In3S4 (space group P-43m)
functional: LDA
average volume per atom: 25.9 Å³/atom
observed: In3S4 (Fd-3m): volume = 22.02 Å³/atom (diffraction)

CdZn3SnO6 (space group R3m)
functional: PBEsol
average volume per atom: 12.6 Å³/atom

B2 PdAl (space group No. 221)
functional: MS-PBEl
average volume per atom: 14.2 Å³/atom

LiCdI<sub>3</sub> (space group No. 12), -0.8% [100] uniaxial strain
functional: HSE06+D3
average volume per atom: 37.8 Å³/atom

Cu<sub>2</sub>CdCl<sub>4</sub> (space group No. 121)
functional: HSE06
average volume per atom: 24.8 Å³/atom

Fe<sub>3</sub>InCd<sub>2</sub> (space group No. 123)
functional: PBEsol
average volume per atom: 15.5 Å³/atom

Rb<sub>2</sub>LiCrI<sub>6</sub> (space group No. 164), -1.5% (0001) biaxial strain
functional: MACE-MPA-0 (machine-learned potential)
average volume per atom: 39.2 Å³/atom

Pb<sub>2</sub>MnTe<sub>4</sub> (space group No. 166)
functional: rev-vdW-DF2
average volume per atom: 31.3 Å³/atom

Ag<sub>3</sub>ZrSe<sub>4</sub> (space group No. 38)
functional: PBEsol
average volume per atom: 26.2 Å³/atom

In4Al3Sb2As5 (space group R3m), -1.6% biaxial strain in the (10-10) plane
functional: PBEsol
average volume per atom: 27.2 Å³/atom

Mn2Pt3Au3 (space group Pmmm)
functional: HISS
average volume per atom: 16.1 Å³/atom

Sr<sub>2</sub>NiO<sub>3</sub>Br (space group No. 129)
functional: PET-OMat-S (machine-learned potential)
average volume per atom: 18.0 Å³/atom

Sn4TiS4Se6 (space group P3m1)
functional: HSE06+D3
average volume per atom: 24.6 Å³/atom

Co4Pd3Ni3 (space group P3m1), -1% uniaxial strain along [11-20]
functional: PBEsol
average volume per atom: 11.8 Å³/atom

wurtzite-derived Mg<sub>2</sub>PN<sub>3</sub>, -1.2% (100) biaxial strain
functional: PBEsol
average volume per atom: 10.6 Å³/atom
observed: unstrained Mg2PN3 (Cmc21): volume = 10.87 Å³/atom (diffraction)

CsCl-type strontium oxide, 5 GPa
functional: r2SCANh
average volume per atom: 14.3 Å³/atom
observed: SrO (Fm-3m) at ambient pressure: volume = 17.18 Å³/atom (diffraction)

BaPt<sub>2</sub>As (space group No. 122)
functional: PET-MAD-S 1.6 (machine-learned potential)
remark: doubtful
average volume per atom: 28.0 Å³/atom

Ba2HfTaO6 (space group P4/mmm)
functional: r²SCAN
average volume per atom: 14.1 Å³/atom

Pd<sub>9</sub>Ni<sub>2</sub>Au (space group No. 123)
functional: MACE-MPA-0 (machine-learned potential)
average volume per atom: 15.0 Å³/atom

AlN (space group Fm-3m), -3% uniaxial strain along [110]
functional: r²SCAN
average volume per atom: 8.0 Å³/atom
observed: unstrained AlN (P63mc): volume = 10.43 Å³/atom (diffraction)

YbPdAs (space group P-62m), at 2 GPa
functional: MACE-MPA-0 (machine-learned potential)
average volume per atom: 18.8 Å³/atom

tetragonal Rh$_{2}$UGe$_{2}$ (space group I4/mmm), +1.6% [100] uniaxial strain
functional: r²SCAN
average volume per atom: 17.9 Å³/atom

Mn<sub>3</sub>FePd<sub>4</sub> (space group No. 10), -0.5% (001) biaxial strain
functional: PET-OMat-S (machine-learned potential)
average volume per atom: 14.7 Å³/atom

C7H8S (space group P21), at 6 GPa
functional: r2SCAN+D3(BJ)
average volume per atom: 7.9 Å³/atom